Calculated properties

[DFT-HSE06] CaP3 (space group P-1, no. 2): calculated lowest direct bandgap = 0.28 eV
[DFT-HSE06] WSnO4 (space group I41/a, no. 88): calculated lowest direct bandgap = 3.63 eV, density = 6.93 g/cm^3, decomposition energy (negative if stable) = 71 meV/atom [measured: WSnO4 (β, P213): optical gap 2.91 eV (powder, microcubes)]
[r2SCAN+rVV10] KBr2Cl (space group P2/m): calculated lowest direct bandgap = 1.85 eV
[DFT-HSE06] Sr2BH4I3 (space group Pm, no. 6): calculated lowest direct bandgap = 4.75 eV
[DFT-HSE06] BiSnKAs2 (space group R3m, no. 160): calculated lowest direct bandgap = 0.87 eV
[DFT-HSE06] Ba3SiO (space group R-3c, no. 167): calculated lowest direct bandgap = 0.45 eV, density = 4.93 g/cm^3
[DFT-HSE06] CsCl-type CsF: calculated lowest direct bandgap = 7.99 eV
[HSE06+D3] ordered Sr0.5Ca0.5S2 (space group I422, no. 97): calculated lowest direct bandgap = 2.97 eV, density = 3.31 g/cm^3, decomposition energy (negative if stable) = 26 meV/atom
[DFT-HSE06] anatase-type ZrO2: calculated lowest direct bandgap = 5.78 eV [measured: ZrO2 (monoclinic, P21/c): smallest direct gap 5.3 eV (electron energy loss spectroscopy)]
[DFT-HSE06] wolframite NbInO4: calculated lowest direct bandgap = 4.96 eV
[DFT-HSE06] CH3NH3SnBr3 (space group Pm): calculated lowest direct bandgap = 1.27 eV
[DFT-HSE06] ThSrO3 (space group Pnma, no. 62): calculated lowest direct bandgap = 5.49 eV